Computed values

r²SCAN+rVV10 predicts that CsLiCdTe2 (P42/mmc) has a volume of 33.3 A^3/atom. DFT-r2SCAN predicts that LaIr3Zn2 (P6/mmm) has a volume of 17.4 A^3/atom. DFT-r2SCAN predicts that Na₂Cd₃Pb (No. 194) has a volume of 26.1 A^3/atom. r²SCAN+rVV10 predicts that FeTaO₄ (No. 13) has a volume of 10.9 A^3/atom. DFT-HSE06 gives LaAuO₃ (No. 15) a volume of 14.9 A^3/atom. Measurements on LaAuO3 (Pbcm) find a volume of 15.02 Å³/atom (diffraction). r²SCAN+U predicts that Pb₂V₃O₉ (No. 1) has a volume of 13.6 A^3/atom. In experiments on it, the volume is 13.55 Å³/atom (293 K, diffraction). DFT-r2SCAN gives BaZnSb (No. 71) a volume of 32.0 A^3/atom. HSEsol predicts that MgZnTe₂ (No. 115) has a volume of 30.4 A^3/atom. DFT-r2SCAN predicts that KW₂N₃ (No. 160) has a volume of 11.6 A^3/atom. r²SCAN+rVV10 predicts that spinel Cu₂GeO₄ has a volume of 10.6 A^3/atom. DFT-r2SCAN predicts that Ac₂Pt₂In (No. 127) has a volume of 27.0 A^3/atom. DFT-r2SCAN predicts that K₃TmO₃ (No. 12) has a volume of 20.9 A^3/atom.